First-principles data

According to rev-vdW-DF2, In2Ga2AlSb5 [#160] (+1.5% biaxial strain in the (0001) plane, other dimensions held) has a computed Eg of 0.00 eV.
At the PBEsol level, a nanosheet of MoTaS2Te2 shows a computed Eg of 0.00 eV.
At the PBEsol level, ordered ZnSe0.5S0.5 [#156] (P3m1 order with 38% unlike pairs) shows a computed Eg of 1.38 eV.
According to HSE06, Sn3PtTe8 [#12] has a computed Eg of 0.00 eV.
According to RPBE, PbSi4C5 [#160] has a computed Eg of 0.45 eV.
According to PBE, NiFe [Pmmn] has a computed Eg of 0.00 eV.
According to revPBE, heazlewoodite-type trinickel diselenide (-1% biaxial strain in the (0001) plane) has a computed Eg of 0.00 eV.
According to r²SCAN+rVV10, In2Al4N5Sb [#156] has a computed Eg of 0.00 eV.
At the PBE level, MnFeTe2 [#164] shows a computed Eg of 0.00 eV.
At the HSE06 level, PbHgSeTe [#186] (+2.4% biaxial strain in the (0001) plane) shows a computed Eg of 0.70 eV.
According to PBE, PdNi3GeSi3 [#6] (-2% uniaxial strain along [010]) has a computed Eg of 0.00 eV.
At the r²SCAN level, a nanosheet of ordered AlSe0.5S0.5 (+2% biaxial strain in its plane) shows a computed Eg of 2.21 eV.
According to r²SCAN, ordered Sn0.5Ge0.125Si0.375 [#160] has a computed Eg of 0.00 eV.
According to LDA (VWN), HfC [Fm-3m] (on the lattice of TaC) has a computed Eg of 0.00 eV.
According to PBE, ordered CsCl0.6Br0.4 [#65] (+2% uniaxial strain along [010]) has a computed Eg of 4.83 eV.
Experiment gives LaCrGe3 (hexagonal, P63/mmc) a band gap of 0 eV (metallic, no gap). At the PBEsol level, LaCrGe3 [#194] (spins ferromagnetic) shows a computed Eg of 0.00 eV.
According to HSE06, KCuH2O2 [#5] (at 5 GPa) has a computed Eg of 4.29 eV.
According to PW91, Ga4Ge3 [#12] has a computed Eg of 0.00 eV.
At the PBEsol level, Li2NbBiO6 [#148] (+2.4% biaxial strain in the (0001) plane, other dimensions held) shows a computed Eg of 1.24 eV.
At the HSE06 level, MoOS [#216] shows a computed Eg of 1.47 eV.
At the HSE06@PBE level, TeSe2 [#96] shows a computed Eg of 1.01 eV.
According to LDA, Li4PCl [#166] has a computed Eg of 0.58 eV.
According to PBE, Sn4BNS2 [P-3m1] has a computed Eg of 0.00 eV.
According to GW (G0W0@PBE), CaSrO4 [I422] has a computed Eg of 5.06 eV.